First-principles data

We ran r2SCANh on BaCu2GeS4 (P3121) and found that its computed least direct gap is 2.28 eV. In experiments on BaCu2GeS4 (P3121), the band gap is 2.47 eV (powder).
We ran r²SCAN on wurtzite cadmium selenide and found that its bulk modulus is 52 GPa. In experiments on it, the bulk modulus is 53 GPa (wurtzite).
When rhombohedral antimony triiodide is calculated with r2SCANh, the computed band gap is 2.91 eV. Measurements on it find a band gap of 2.3 eV.
When L12 ScPt3 (Pm-3m) is calculated with SCAN, the formation energy is -1.23 eV per atom. In experiments on ScPt3 (Pm-3m), the formation enthalpy is -380 kJ/mol.
When sulvanite copper niobium sulfide is calculated with LAK, the formation energy is -0.78 eV per atom.
We ran BEEF-vdW on sodium metaborate (R-3c) and found that its volume is 11.4 Å³ per atom. Experiment gives it a volume of 11.08 Å³/atom (diffraction).
We ran rVV10 on sodium trititanate (P2_1/m) (remark: without LO-TO splitting) and found that its highest zone-center phonon is 871 cm⁻¹.
When Ba3 Cs2 O14 P4 (P2_12_12_1) is calculated with r²SCAN, the lattice constant a is 9.017 Å, the lattice constant b is 9.641 Å and the lattice constant c is 18.807 Å. Measurements on it find a = 9.017, b = 9.606, c = 18.689 Å (296 K, diffraction, on the paper's own axes).
When tetragonal thallium monoselenide (r2SCAN+rVV10 optimized structure) is calculated with r2SCANh, the computed band gap is 0.58 eV. As measured, it has a band gap of 0.74 eV (298 K).
We ran rev-vdW-DF2 on Ca10Ge16B6O51 (Pba2) and found that its formation energy is -2.37 eV per atom.
When calcium magnesium orthosilicate olivine is calculated with RPBE, the volume is 13.0 Å³ per atom. Measurements on it find a volume of 12.20 Å³/atom (diffraction).
We ran vdW-DF3-opt2 on iron phosphorus trisulfide (C2/m) (remark: without LO-TO splitting) and found that its highest zone-center phonon is 506 cm⁻¹. Experiment gives FePS3 (C2/m) a highest zone-centre phonon of 579 cm⁻¹ (single crystal, 295 K, Raman).
When α-chromia is calculated with r2SCAN+U, with HSE06's ε∞, the static dielectric constant is 10.1. In experiments on it, the static permittivity is 11.9.
When KYbW2O8 (C2/c) is calculated with rev-vdW-DF2, the formation energy is -2.56 eV per atom.
When B4 Cr3 (Immm) is calculated with rev-vdW-DF2, the spin moment of Cr is 0.00 μB.
We ran r2SCAN+U on calcite-type vanadium borate and found that its lattice constant a is 4.628 Å and its lattice constant c is 14.550 Å. Measurements on it find a = 4.573, c = 14.32 Å (diffraction).